formula	symmetry	system	lab value	method	remark	result
CdAs2	Pna21	-	-	PET-OMAD-S+D3(BJ) (machine-learned potential)	-	average volume per atom 26.0 A^3/atom
orthorhombic IrTa	Pmma	Mn dopant on an Ir site (Mn<sub>Ir</sub>) (site 1 of 2), sublattice concentration 1/12	-	r2SCAN+rVV10	-	mean density of states in a window of roughly ±0.4 eV centred on E<sub>F</sub> 0.764 states/eV per atom
orthorhombic In<sub>2</sub>Ba<sub>3</sub>Ge<sub>2</sub>(010)	Immm	t<sub>film</sub> = 10.1 Å	-	PBEsol	-	surface energy 0.67 J m-2
tetragonal BiZnSrSb(100)	I4/mmm	t<sub>film</sub> = 4.5 Å	-	PBEsol	-	theoretical direct gap E<sub>g</sub>,dir 0.398 eV
HgAl2SnO6	R-3	-	-	SCAN+rVV10	-	theoretical energy band gap 1.97 eV
hexagonal In<sub>3</sub>Pd<sub>2</sub>Sc<sub>3</sub>	P-62m	Al dopant on an In site (Al<sub>In</sub>), sublattice concentration 1/9	-	r²SCAN	-	mean density of states in a window of roughly ±0.4 eV centred on E<sub>F</sub> 0.545 states/eV per atom
tetragonal KCsS(100)	P4/nmm	t<sub>film</sub> = 12.6 Å	-	HSE06	-	theoretical energy band gap 2.42 eV
trigonal BiPdSe	P3m1	neutral Se vacancy (V<sub>Se</sub>), 27-atom simulation cell	-	r²SCAN	-	average outward displacement of the defect's nearest neighbors -0.011 Å; largest displacement magnitude among host-lattice atoms 0.062 Å
rhombohedral CrCaF<sub>6</sub>	R-3	-	-	HSE06	-	theoretical energy gap between occupied and unoccupied states 3.153 eV; maximum spin magnetic moment on a single atom 1.929 μB
Sc2CrC2	C2/m	-	-	MACE-MPA-0 (machine-learned potential)	-	Debye temperature Θ<sub>D</sub> from the average sound velocity 581.9 K
tetragonal ZnHgCd<sub>2</sub>S<sub>4</sub>	P-4m2	Te dopant on a S site (Te<sub>S</sub>) (next to 2 Cd and 2 Hg), sublattice concentration 1/16	-	HSE06	-	theoretical widest gap in the density of states around E<sub>F</sub> 1.395 eV; theoretical energy gap between occupied and unoccupied states 1.395 eV
tetragonal SnGa<sub>5</sub>Ti<sub>4</sub>(110)	P4/m	t<sub>film</sub> = 17.9 Å	-	HSE06	doubtful: it includes the strain energy of another functional's geometry	surface energy 2.02 J m-2
triclinic WLiNa<sub>3</sub>O<sub>5</sub>	P-1	neutral O vacancy (V<sub>O</sub>) (site 4 of 5), 40-atom simulation cell	-	AK13	-	theoretical widest gap in the density of states around E<sub>F</sub> 2.505 eV; theoretical energy gap between occupied and unoccupied states 1.601 eV
trigonal Ga<sub>2</sub>ZnAu<sub>2</sub>La(11-20)	P-3m1	t<sub>film</sub> = 8.8 Å	-	r²SCAN	-	avg. NN distance r<sub>NN</sub> 2.694 Å; z<sub>max</sub> − z<sub>min</sub> of the slab's atomic positions 6.995 Å; minimum nearest-neighbour distance 2.542 Å
SrMgCu2Si2	P-3m1	Sn substituting for Mg, 1 in 4	-	BLYP	doubtful: it includes the strain energy of another functional's geometry	substitutional energy 2.23 eV
cubic Zn<sub>2</sub>TiMg(110)	Fm-3m	t<sub>film</sub> = 8.9 Å	-	mBEEF	doubtful	mean density of states in a window of roughly ±0.2 eV centred on E<sub>F</sub> 0.724 states/eV per atom
monoclinic tricobalt tetraselenide	-	-	volume = 16.29 Å³/atom (diffraction)	r²SCAN	-	average volume per atom 16.8 A^3/atom
tetragonal Cu<sub>4</sub>Pt<sub>5</sub>Mo(110)	P4/mmm	t<sub>film</sub> = 7.8 Å	-	r2SCAN+D3(BJ)-ATM	-	electron work function 5.09 eV
Hg3Zn5S3Se5	P3m1	neutral Se-on-Zn antisite (site 4 of 5), 48-atom cell	-	HISS	-	theoretical widest gap in the density of states around E<sub>F</sub> 1.421 eV; theoretical energy gap between occupied and unoccupied states 1.421 eV
rhombohedral Rb<sub>4</sub>SeTe(11-20)	R-3m	t<sub>film</sub> = 11.6 Å	-	HSE06	-	theoretical energy band gap 2.26 eV
inverse Heusler CoFe<sub>2</sub>Ge	-	Cu dopant on a Fe site (Cu<sub>Fe</sub>) (next to 4 Fe and 4 Ge), with 25% copper	-	SCAN	-	mean density of states in a window of roughly ±0.4 eV centred on E<sub>F</sub> 0.448 states/eV per atom; spin polarization P close to the Fermi level -24.73 %; net spin magnetisation per cell 10.88 μB; maximum spin magnetic moment on a single atom 2.933 μB
tetragonal Al<sub>4</sub>Mo<sub>2</sub>Sc	I4/mmm	-	-	PET-OMAD-S (machine-learned potential)	-	ΔE<sub>f</sub> -0.35 eV atom⁻¹
rhombohedral Bi<sub>2</sub>AlGa(11-20)	R3m	t<sub>film</sub> = 11.2 Å	-	N12	-	IP 3.82 eV
tetragonal Ga<sub>2</sub>Sr<sub>3</sub>O<sub>6</sub>(101)	I4/mmm	t<sub>film</sub> = 3.8 Å	-	vdW-DF2	doubtful: it includes the strain energy of another functional's geometry	surface energy 0.82 J m-2
orthorhombic BaTeS<sub>3</sub>(001)	Pnma	t<sub>film</sub> = 16.5 Å	-	PBEsol	-	IP 4.81 eV
trigonal ZrPt<sub>3</sub>TeSe<sub>7</sub>	P3m1	-	-	GFN1-xTB (tight binding)	-	mean density of states in a window of roughly ±0.4 eV centred on E<sub>F</sub> 0.538 states/eV per atom
tetragonal Co<sub>5</sub>MnTi<sub>4</sub>(110)	P4/mmm	t<sub>film</sub> = 4.2 Å	-	SevenNet-0 (machine-learned potential)	-	surface energy 1.54 J m-2
tetragonal HgZn<sub>2</sub>SnS<sub>4</sub>	P-42m	-	-	LDA	-	ΔE<sub>f</sub> -0.50 eV atom⁻¹
monoclinic Al<sub>2</sub>Cu<sub>4</sub>Zr<sub>3</sub>(001)	C2/m	t<sub>film</sub> = 14.1 Å	-	LDA	-	electron work function 3.78 eV
tetragonal CoFeMn<sub>2</sub>(100)	I4/mmm	t<sub>film</sub> = 5.2 Å	-	PBEsol+DMFT	-	largest paramagnetic-state d-shell local moment at long times 2.962 μB; largest instantaneous d-shell magnetic moment 3.301 μB
trigonal Ag<sub>2</sub>SrS<sub>2</sub>	P-3m1	-	-	PET-MAD-S 1.6 (machine-learned potential)	-	Hill shear modulus 21.71 GPa; modulus of elasticity (Hill average) 57.72 GPa; elastic stiffness constant C<sub>11</sub> 91.53 GPa; elastic stiffness constant C<sub>12</sub> 41.26 GPa; elastic stiffness constant C<sub>13</sub> 39.65 GPa; elastic stiffness constant C<sub>33</sub> 83.62 GPa
hexagonal NbTaN<sub>2</sub>(10-10)	P-62m	t<sub>film</sub> = 10.3 Å	-	HSE06	doubtful: it includes the strain energy of another functional's geometry	surface energy 3.49 J m-2